According to MACE-MPA-0 (machine-learned potential), α-VIr (Cmmm) has a volume of 13.7 Å³/atom. When VIr (Cmmm) is measured, the volume is 13.67 Å³/atom (diffraction).
According to DFT (LDA), tetragonal Ba4ZnO5 (I4) has a hole effective mass (harmonic mean over directions) of 1.591 m₀.
At the DFT (r2SCAN) level, K2S (Fm-3m) shows a volume of 33.9 Å³/atom. In experiments on K2S (Fm-3m), the volume is 33.65 Å³/atom (diffraction).
At the SCC-DFTB (tight binding) level, hcp Ag (P63/mmc) (+0.75% shear strain between [11-20] and [0001]) shows a min. optical phonon freq. at Γ (imag. as negative) of 39.53 1/cm.
According to DFT (r2SCAN), tetragonal LaNi2P2 (I4/mmm) (P = 2.5 GPa) has a calculated band gap of 0.00 eV. In the lab, LaNi2P2 (I4/mmm) at ambient pressure shows a band gap of 0 eV (a metal, no gap).
According to hybrid DFT (HSE06), tetragonal La2SnPbO2 (P4mm) (remark: doubtful) has a density of states N(E) averaged over approximately EF ± 0.4 eV of 0.249 states/eV per atom.
According to DFT (PBEsol), cubic nickel(II) orthosilicate (Ni2SiO4) (Fd-3m) (biaxially strained by +0.8% in the (110) plane) (remark: without LO-TO splitting) has an ω_max(Γ) of 789 1/cm. Experiment gives unstrained Ni2SiO4 (spinel, Fd-3m) a highest zone-centre phonon of 849 cm⁻¹ (Raman).
According to optB88-vdW, LaCo4Al3 (R-3m) (on the lattice of LaPt4Al3) has a density of states N(E) averaged over approximately EF ± 0.2 eV of 1.252 states/eV per atom.
According to PET-OMat-S (machine-learned potential), Ca2RhNiZn (Imm2) (at 9 GPa) has a volume of 17.9 Å³/atom.
At the DFT (PBEsol) level, orthorhombic K2NaLiSSe (Pmm2) shows a bulk modulus of 26 GPa.
According to PET-MAD-S 1.6 (machine-learned potential), tetragonal Tl2LiIrCl6 (I4/m) (remark: without LO-TO splitting) has an ω_max(Γ) of 329 1/cm.
According to DFT (r2SCAN), tetragonal STO has a unit-cell parameter a of 5.518 angstrom, a unit cell dimension c of 7.827 angstrom, a mass density of 5.114 g/cm3, a mean nearest-neighbor separation of 2.099 angstrom, a smallest first-neighbour distance of strontium of 2.672 angstrom and a first-shell Sr bond distance (max.) of 2.858 angstrom. As measured, it has a = 5.507, c = 7.796 Å (50 K). As measured, SrTiO3 (cubic, Pm-3m) has a density of 5.11 g/cm³.
According to r2SCAN+D4, hexagonal AgLaO2 (P63/mmc) has a calculated smallest direct gap of 2.329 eV.
According to DD-r2SCANH, tetragonal MgBe4SSe4 (I-4m2) has a calculated smallest direct gap of 4.201 eV.
At the DFT (PBEsol) level, trigonal HfNb3Mo2N6 (P3m1) shows a density of states N(E) averaged over approximately EF ± 0.4 eV of 0.400 states/eV per atom, an arithmetic mean of the Voigt and Reuss shear moduli of 149.4 GPa, a polycrystalline Young's modulus (Hill) of 390.3 GPa, a C11 of 586.6 GPa, a C12 of 216.8 GPa and a C13 of 201.2 GPa.
At the hybrid DFT (HSE06) level, cubic NbCo2Zn (Fm-3m) (biaxially strained by -1.2% in the (001) plane) (remark: doubtful) shows a volume of 13.8 Å³/atom.
According to SOGGA11, tetragonal K2TeBr4I2 (I4/m) has a min. optical phonon freq. at Γ (imag. as negative) of 11.83 1/cm, an ε∞ (isotropic average) of 2.897, a mean long-wavelength refractive index of 1.702 and a double refraction (ne − no) of 0.116.
At the HSE06+D3(BJ) level, WMo3Se8 (P-6m2) shows a calculated smallest direct gap of 1.907 eV.
At the hybrid DFT (HSE06) level, rhombohedral GaAl3N4 (R-3m) (biaxially strained by -2% in the (0001) plane) shows a calculated band gap of 4.68 eV. Experiment gives Al0.75Ga0.25N (alloy, wurtzite, P63mc) a band gap of 5.25 eV (film, 300 K, deep-UV photoluminescence).
According to DFT (LDA), ZrTiAg (P4/nmm) has a density of states N(E) averaged over approximately EF ± 0.2 eV of 0.691 states/eV per atom.
At the DFT (PBEsol) level, Ni2CuAl (P4/mmm) shows a (ρλ)_avg over directions of 18.52 10⁻¹⁶ Ω m², a (ρλ)_ab of 23.34 10⁻¹⁶ Ω m², a ρλ product along [001] of 13.10 10⁻¹⁶ Ω m², a νH of 0.294, an aggregate compressional wave velocity VP of 6.326 km s⁻¹ and a transverse wave speed cT in a polycrystalline solid of 3.418 km s⁻¹.
According to DFT (PBEsol), rhombohedral BeCd2Zn5S8 (R3m) has a volume of 19.9 Å³/atom.
According to PBEsol+D3(BJ), Sb2SSeTe (P21/m) (+3% biaxial strain in the (010) plane) has a calculated band gap of 0.28 eV.
According to r2SCAN+SOC, tetragonal ScHf4Cu (P4/mmm) has a density of states N(E) averaged over approximately EF ± 0.2 eV of 0.999 states/eV per atom.